## HgMnS2 (space group Cm)
AM05 results
theoretical band gap: 0.79 eV

## silver sulphide (space group Cmcm), (100) in-plane biaxial strain of +1.2%
PBE0 results
theoretical band gap: 2.50 eV
experimental value: unstrained Ag2S (α): band gap 1.0 eV (approximate)

## Ge2HfTiO6 (space group P4/mmm)
DFT-r2SCAN results
theoretical band gap: 1.44 eV

## Sn2OF2 (space group C2/m), +1.6% (100) biaxial strain, out-of-plane dimension fixed
DFT-HSE06 results
theoretical band gap: 3.42 eV

## r-boron nitride
DFT-PBEsol results
theoretical band gap: 3.99 eV
experimental value: optical gap 5.95 eV (3-layer polytype, 8 K, micro-photoluminescence)

## InGaAl2O6 (space group R3), at p = 2.5 GPa
GW (G₀W₀@PBE) results
theoretical band gap: 5.33 eV

## La2CoZrO6 (space group Fm-3m)
DFT-HSE06 results
remark: not the ground state
theoretical band gap: 0.00 eV

## PbSiP2 (space group P3m1)
B3PW91 results
theoretical band gap: 1.07 eV

## ScAl3C3 (space group P63/mmc), +2.25% (0001) biaxial strain, out-of-plane dimension fixed
MS2 results
theoretical band gap: 0.17 eV

## lithium hydroxide (space group P4/nmm), (001) in-plane biaxial strain of +2%
GW (G₀W₀@PBE) results
theoretical band gap: 7.45 eV

## 8H-zinc sulphide
HSE06@PBE results
theoretical band gap: 3.43 eV
experimental value: band gap 3.83 eV (8H)

## CuInW2O8 (space group C2/c), (001) in-plane biaxial strain of -0.5%
GLLB-SC results
theoretical band gap: 1.76 eV